Simulation summary

Crystal  Space group  System  Theory  Remark  Result  measured
rhombohedral Ga4AlNAs4  R3m  -  GFN1-xTB (tight binding)  -  lowest optical phonon at the zone centre (negative if imaginary) 32.96 cm⁻¹  -
monoclinic GaAlO3  Cm  -  PBE+D3  doubtful: it includes the strain energy of another functional's geometry  formation energy -2.42 eV per atom  -
monoclinic ordered LiTa0.5Nb0.5O3  C2  -0.75% biaxial strain in the (001) plane  HSE06@PBE  -  calculated smallest direct gap 5.682 eV  -
orthorhombic ordered Ge0.5Si0.5O2  Cmmm  -  DFT-r2SCAN  -  hole mass (harmonic mean over directions) 1.270 m_e  -
GaAlN2  P3m1  -3% biaxial strain in the (0001) plane  DFT-PBEsol  -  static dielectric constant 9.0  -
orthorhombic MnFe2  Fmmm  -  PET-OMat-S (machine-learned potential)  -  formation energy 0.05 eV per atom  -
MgZnSSe  P3m1  +1.2% biaxial strain in the (0001) plane  DFT-PBEsol  -  strain normal to the (0001) plane -1.006 %  -
tetragonal Tl5Te3  I4/mcm  +1% biaxial strain in the (100) plane  DFT-PBEsol  -  volume 31.0 Å³ per atom  unstrained Tl5Te3 (I4/mcm): volume = 31.37 Å³/atom (diffraction)
tetragonal RbYV2O6  P4/mmm  -  DFT-PBE  -  density of states at the Fermi level 0.308 states/eV per atom; spin polarisation near the Fermi level 75.78 %; largest spin moment on one atom 0.749 μB  -
trigonal hafnium(IV) selenide (HfSe2)  P-3m1  on the lattice of HfS2  PBE+D3(BJ)  -  lowest optical phonon at the zone centre (negative if imaginary) 116.0 cm⁻¹  -
rhombohedral ordered Ge1.5Si1.5N4  R3  +1.5% uniaxial strain along [0001]  DFT-PBE  doubtful  hole mass (harmonic mean over directions) 1.335 m_e  -
rhombohedral ordered InAl0.5Ga0.5O3  R3  -  DFT-r2SCAN  doubtful: it includes the strain energy of another functional's geometry  formation energy -2.25 eV per atom  -